* GaAl3O6 (Cm): DFT-HSE06 calculated Eg 5.7 eV; vs observed: GaAl3O6 (alloy, R-3c): band gap = 7.88 eV (film, XPS energy-loss onset)